Compound, Space group, Theory, Average volume per atom [Å^3/atom], expt.
TiSe₂S, P2₁/m, rev-vdW-DF2, 20.3, -
YScAl₂O₆, Pmn2₁, r2SCAN+D3(BJ)-ATM, 9.7, -
Al2InGa5As7Sb, Pm, MACE-MPA-0+D3(BJ) (machine-learned potential), 24.2, -
Co₇Pt₆, R3̄m, DFT (PBEsol), 12.7, -
MgCd₃S₃Se, Pmmm, HSE06 hybrid DFT, 20.4, -
K₂AcBiTe₄, P2/m, r2SCAN meta-GGA, 39.6, -
Ga3Al3Sb2PAs3, Cm, r2SCAN meta-GGA, 24.3, -
V₃C₂, R3̄c, r2SCAN meta-GGA, 10.2, -
Zr4Pt2Pd2AlGa3, Imm2, DFT (PBEsol), 16.7, -
MgTe, Pmmn, HSE06 hybrid DFT, 36.3, MgTe (P63mc): volume = 33.00 Å³/atom (diffraction)
AlSc₂InN₄, P2/m, rev-vdW-DF2, 11.1, -
Ba₃Sr₃Mg₂, C2/m, DFT (PBEsol), 46.6, -